β-GaS [P63/mmc] by PBE+D3(BJ) → C33 39.74 GPa, C44 9.97 GPa, Poisson's ratio νH in the Hill approximation 0.247; vs measured: C33 = 36 GPa (295 K, ultrasound), C44 = 9.96 GPa
Mo3WS6Se2 [Cm, monoclinic] by PET-OMat-S+D3(BJ) (machine-learned potential) → atomic volume 18 Å³/atom
MoSSe, sheet by GGA-PBE → ⟨dNN⟩ 2.471 Å, height difference Δz between the highest and lowest atoms 3.335 Å, unit-cell parameter a 3.217 Å, mean Mo-site bond distance (CN = 6) 2.498 Å
Al2ScYN4 [P2/m, monoclinic], -0.5% biaxial strain in the (001) plane by optB88-vdW → strain energy 0.840 meV/atom, average in-plane stress (tensile positive) -2.529 GPa
Ti2LaKO6 [Amm2, orthorhombic], at 8 GPa by LDA → computed lowest direct band-gap energy E_dir 2.034 eV
SnGe2O6 [C222, orthorhombic], on the lattice of TiGe2O6 by PBE0 → computed band gap 5.3 eV
CsMnAsO4 [Pnma] by PBE+U → formation energy from the elements -2.0 eV per atom
rock-salt zirconium carbide, +4.5% uniaxial strain along [001], other dimensions held by PET-MAD-S 1.6 (machine-learned potential) (remark: without LO-TO splitting) → top zone-centre optical mode 404 cm⁻¹; vs measured: unstrained ZrC (Fm-3m): zone-centre TO phonon = 13 THz (zone-centre optical mode, TO and LO not distinguished)
W3Hf3C5 [Cm, monoclinic], +1.5% biaxial strain in the (001) plane by r2SCAN+SOC → DOS near EF (about ±0.4 eV) 0.357 states/eV per atom
TiSiC2 [R3m, rhombohedral] by GGA-PBEsol → B0 189 GPa
SnGaAg2Cu4 [Amm2, orthorhombic], +1% biaxial strain in the (010) plane by r²SCAN → unit-cell parameter a 4.326 Å, length of lattice vector b 6.118 Å, c lattice constant 8.966 Å, calculated density 9.214 g/cm^3, ⟨dNN⟩ 2.601 Å, shortest Ag–neighbor distance in the first coordination shell 2.596 Å
Hf3Mo3C2N4 [P-3m1], at 20 GPa by r²SCAN → atomic volume 11 Å³/atom